Calculated properties

Within r2SCAN meta-GGA, N-phase NbNaO3 is found to have a volumetric mass density of 4.547 g/cc, a mean nearest-neighbor separation of 1.987 Å, a cell parameter a of 5.488 Å, a lattice constant c of 13.77 Å and an average of the 6 shortest interatomic distances from the Na site of 2.453 Å. Measurements on it find a = 5.481, c = 13.685 Å (12 K, neutron powder diffraction). Measurements on NbNaO3 (natroniobite) find a density of 4.4 g/cm³ (natural mineral). AlZrGe in P-62m, #189 was studied in r2SCAN meta-GGA, where its volumetric mass density equals 5.987 g/cc, its mean nearest-neighbor separation equals 2.630 Å, its cell parameter a equals 6.916 Å, its lattice constant c equals 3.833 Å and its average of the 11 shortest interatomic distances from the Zr site equals 2.960 Å. Within r2SCAN meta-GGA, HfGeO4 in Pmn21, #31 is found to have a volumetric mass density of 7.988 g/cc, a mean nearest-neighbor separation of 1.936 Å, a cell parameter a of 3.072 Å, a unit cell dimension b of 9.275 Å, a lattice constant c of 4.598 Å and an average of the 6 shortest interatomic distances from the Hf site of 2.066 Å. Sc3AlO in Pmmm was studied in r2SCAN meta-GGA, where its volumetric mass density equals 3.446 g/cc, its mean nearest-neighbor separation equals 2.365 Å, its cell parameter a equals 3.276 Å, its unit cell dimension b equals 4.248 Å, its lattice constant c equals 6.159 Å and its average of the 12 shortest interatomic distances from the Al site equals 3.121 Å. Within HSE06 hybrid DFT, Ga4InAgTe4Se4 in P-42m, #111 is found to have a volumetric mass density of 5.407 g/cc, a mean nearest-neighbor separation of 2.544 Å, a cell parameter a of 5.750 Å, a lattice constant c of 12.34 Å and an average distance from Te to its 3 nearest neighbors of 2.705 Å. RbK3F8 in Immm, #71 was studied in r2SCAN meta-GGA, where its volumetric mass density equals 2.903 g/cc, its mean nearest-neighbor separation equals 2.212 Å, its cell parameter a equals 5.257 Å, its unit cell dimension b equals 7.375 Å, its lattice constant c equals 10.47 Å and its average distance from Rb to its 10 nearest neighbors equals 2.823 Å. AlIn4P4Sb in P1 was studied in HSE06 hybrid DFT, where its volumetric mass density equals 4.651 g/cc, its mean nearest-neighbor separation equals 2.495 Å, its cell parameter a equals 5.946 Å, its unit cell dimension b equals 7.241 Å, its lattice constant c equals 7.268 Å and its average distance from In to its 4 nearest neighbors equals 2.606 Å. Within r2SCAN meta-GGA, Cu2BaS2 in I41/amd, #141 is found to have a volumetric mass density of 4.364 g/cc, a mean nearest-neighbor separation of 2.344 Å, a cell parameter a of 6.396 Å, a lattice constant c of 12.22 Å and an average of the 2 shortest interatomic distances from the S site of 2.140 Å.